At the r2SCAN+SOC level, a neutral C-site vacancy (site 2 of 2) in Bi1 C4 Y8 (space group C2/m) (26-atom cell) shows a density of states within about 0.4 eV of the Fermi level of 0.780 states/eV per atom.
At the DFT-r2SCAN level, a Ti substitutional on I (site 2 of 2) in a sheet of I4 In1 Li1 O12 (1 in 8) shows a lattice constant a of 4.800 Å, a lattice constant b of 6.327 Å, a height between the outermost atoms of 7.194 Å, a mean distance from the doped site to its 3 nearest neighbours of 1.825 Å and a change in area per atom of -3.730 %.
At the PET-OMat-S+D3(BJ) (machine-learned potential) level, a neutral Au-on-Na antisite defect in Au3 Na1 Te4 Zr1 (space group P-43m) (36-atom cell, from the pure elements) shows a formation energy of 1.8 eV.
According to r2SCAN+rVV10, S2 Se2 Sn1 W1 (space group Cm) has a lattice constant a of 12.57 Å, a lattice constant b of 3.381 Å, a lattice constant c of 6.475 Å, a density of 6.451 g/cm³, a mean distance to the nearest neighbour of 2.485 Å and a β of the conventional cell of 101.0 °.
At the DFT-r2SCAN level, a Sn substitutional on As in As1 Pb3 Zr5 (space group P6_3/mcm) (1 in 4) shows a density of states within about 0.4 eV of the Fermi level of 0.501 states/eV per atom.
At the DFT-PBEsol level, Ba1 Rh2 Zn1(11-20) (space group R-3m) (6.6 Å film) shows a work function of 3.5 eV.
According to DFT-PBEsol, Cu2 O2 Sc1 Se1 Te1 Y1 (space group Imm2) has a volume of 16 Å³/atom.
According to DFT-r2SCAN, a Ti substitutional on vanadium in Ca2 Ir3 V1 (space group P6_3/mmc) (1 in 6) has a density of states within about 0.4 eV of the Fermi level of 0.681 states/eV per atom.
At the BEEF-vdW level, Ca2 Cu4 Mg1 (space group I4/mcm) shows a density of states within about 0.4 eV of the Fermi level of 0.472 states/eV per atom.
At the r2SCAN+D3(BJ) level, a Cl substitutional on S (site 3 of 7) in Hf2 S7 Te1 Zr2 (space group Pm) (1 in 14) shows a substitution energy of 0.0 eV.
At the DFT-r2SCAN level, Al1 Cr1 Mn1 Mo1 (space group F-43m) (remark: doubtful) shows a density of states within about 0.4 eV of the Fermi level of 0.578 states/eV per atom, a spin polarisation near the Fermi level of -78.56 % and a largest spin moment on one atom of 1.752 μB.
At the HSE06+D3 level, cadmium bromide (space group C2/m) shows a calculated band gap of 4.1 eV. Experimentally, CdBr2 (R-3m) has an optical gap of 4.96 eV (lowest exciton absorption band).
According to DFT-r2SCAN, InGa3N3As (space group Cm) has a density of states within about 0.4 eV of the Fermi level of 0.053 states/eV per atom.
According to DFT-HSE06, Cd2Zn6SeSTe6 (space group Cm) has a mean distance from Se to its 4 nearest neighbours of 2.619 Å and a mean distance from S to its 4 nearest neighbours of 2.531 Å.
At the optPBE-vdW level, a neutral Ir-on-Ag antisite defect (site 2 of 3) in Ag5 Ir1 Sc6 (space group C2/m) (36-atom cell, from the pure elements) (remark: doubtful: it includes the strain energy of another functional's geometry) shows a formation energy of -1.8 eV.
According to DFT (LDA), wurtzite magnesium sulfide(11-20) (18.1 Å film) has an ionization energy of 6.7 eV.
At the PBEsol+DMFT level, Ir1 Mn1 Nb1 Ru1 (space group F-43m) shows a largest lasting moment of a d shell in the paramagnet of 3.848 μB and a largest instantaneous moment of a d shell of 3.963 μB.
According to DFT-PBEsol, TaWN (space group P4/nmm) has a volume of 12 Å³/atom.
At the r2SCAN+rVV10 level, a neutral Li-on-Mn antisite defect in lithium manganese(III) oxide (space group Fddd) (32-atom cell, from the pure elements) shows a formation energy of 0.5 eV.
At the DFT-HSE06 level, a Bi substitutional on Sn in Cu1 Pd2 Sn1 (space group P4/mmm) (1 in 8) shows a density of states within about 0.4 eV of the Fermi level of 0.342 states/eV per atom.
According to DFT-PBEsol, a Ti substitutional on Zr (7-fold site) in Sn4 Zr5 (space group P6_3/mcm) (1 in 20) has a density of states within about 0.4 eV of the Fermi level of 0.604 states/eV per atom.
According to r2SCAN+D3(BJ)-ATM, a neutral Al-site vacancy (site 2 of 2) in Al3 As5 Ga2 (space group C2) (40-atom cell, from the pure elements) (remark: doubtful: it includes the strain energy of another functional's geometry) has a formation energy of 4.5 eV.
According to DFT-r2SCAN, Zn substituting for Au in A15 V3Au (space group Pm-3n) (1 in 8) has a density of states within about 0.4 eV of the Fermi level of 1.255 states/eV per atom.
At the DFT-r2SCAN level, Br4 I1 Tl5(1 0 0) (space group C2/m) (6.8 Å film) shows a calculated band gap of 2.6 eV.
At the DFT-r2SCAN level, Si1 Sn1 (space group P4_322) shows a volume of 27 Å³/atom.
At the DFT-PBEsol level, a neutral Al-on-Pt antisite defect in Al2 Ni1 Pt1 (space group I-4m2) (36-atom cell) shows a density of states within about 0.4 eV of the Fermi level of 0.230 states/eV per atom.
According to r2SCAN+rVV10, Ba2HgAsBi (space group Cc) has a calculated gap between filled and empty levels of 0.000 eV.
According to DFT-r2SCAN, Ge1 Sc2 Se1 (space group P4/mmm) has a volume of 21 Å³/atom.
According to DFT-r2SCAN, Cd2 Th1 (space group P6/mmm) has a density of states within about 0.4 eV of the Fermi level of 0.743 states/eV per atom.
According to vdW-DF2, a thin film exposing the (010) face of Co5 Fe1 (about 10 Å thick, with Ni for the outermost Co) has a density of states within about 0.2 eV of the Fermi level of 0.960 states/eV per atom, a spin polarisation near the Fermi level of -66.70 % and a largest spin moment on one atom of 2.679 μB.
At the r2SCAN+SOC level, a neutral Sb-site vacancy (next to 10 Ti) in Sb5 Ti10 V1 (space group C2) (32-atom cell, from the pure elements) (remark: doubtful: it includes the strain energy of another functional's geometry) shows a formation energy of 4.0 eV.
According to vdW-DF3-opt1, Li2PdSb (space group F-43m) has a density of states within about 0.4 eV of the Fermi level of 0.315 states/eV per atom.